First-principles data

compound & symmetry & case & method & remark & calculated electronic band gap [eV] & experimental value \\
\hline
Li$_2$NbO$_6$Ta & R3 & - & DFT-PBE & - & 3.52 & - \\
YScO3 & P63/mmc & +0.8% uniaxial strain along [1-100] & DFT-HSE06 & - & 4.89 & YScO3 (amorphous): band gap 6.0 eV (film) \\
Ca$_2$FeMnSi$_2$ & P-4m2 & +2.25% shear strain between [001] and [100] & DFT-PBEsol & - & 0.00 & - \\
O$_8$Ti$_3$Zr & P-4m2 & +1.5% uniaxial strain along [110], other dimensions held & DFT-PBEsol & - & 2.02 & - \\
cubic SrHfO3 & Pm-3m & - & vdW-DF-C09 & - & 3.66 & band gap 6.1 eV (cubic perovskite) \\
Zn2PI & - & sheet, on the lattice of Zn2PBr & PBE0@PBE & - & 2.87 & - \\
O3-NaO$_2$Rh & R-3m & -3% biaxial strain in the (0001) plane & DFT-PBE & - & 1.40 & unstrained NaO2Rh (R-3m): band gap 1.8 eV (298 K, UV-vis diffuse reflectance) \\
titanium dioxide (TiO$_2$) & P6$_2$22 & - & DFT (LDA) & - & 3.37 & TiO2 (anatase, I41/amd): band gap 3.3 eV (approximate value) \\
ordered NbS$_{0.5}$Se$_{0.5}$Te & P3m1 & - & DFT-PBEsol & - & 0.00 & - \\
BaCClNO & P2$_1$/m & - & mBJ & - & 6.86 & - \\
NbO$_5$Ta & Pm & +2% uniaxial strain along [100] & HSE06@PBE & - & 3.79 & - \\
Al$_3$GaSb$_4$ & P-4m2 & - & GW (G₀W₀@PBE) & - & 1.39 & - \\
BiCsO$_6$Ti$_2$ & P4/mmm & - & HSE03 & doubtful & 2.62 & - \\
thallium hexachlorostannate (Tl$_2$SnCl$_6$) & Fm-3m & - & DFT-r2SCAN & - & 2.95 & - \\
4H-silicon carbide & P6$_3$mc & - & HSE06@PBE & - & 3.20 & band gap 3.2 eV (4H, indirect) \\
macedonite (lead titanate) & - & - & GW (G₀W₀@LDA) & - & 3.20 & - \\
AuPb$_4$Pd & I422 & +2.4% biaxial strain in the (001) plane & TPSS & - & 0.00 & - \\
rutile HfO2 & P42/mnm & +1.6% biaxial strain in the (001) plane, other dimensions held & GW (G₀W₀@PBE) & - & 5.63 & unstrained HfO2 (phase not stated): band gap 5.68 eV \\
HfZrTaN3 & P3m1 & at 5 GPa & DFT-PBE & - & 0.00 & - \\
HfS$_6$Sn$_2$ & P-3m1 & -3% biaxial strain in the (0001) plane, other dimensions held & HSE06@PBE & - & 1.75 & - \\
Ir$_2$LiZr & Fm-3m & at 2 GPa & DFT-r2SCAN & - & 0.00 & - \\
hexagonal potassium bismuthide & P6$_3$/mmc & on the lattice of K3Sb & DFT-HSE06 & - & 0.64 & - \\
MoTaW & Fmm2 & - & DFT-PBEsol & - & 0.00 & - \\
RuNiAl2 & Cmmm & +3% uniaxial strain along [100], other dimensions held & DFT-PBEsol & - & 0.00 & - \\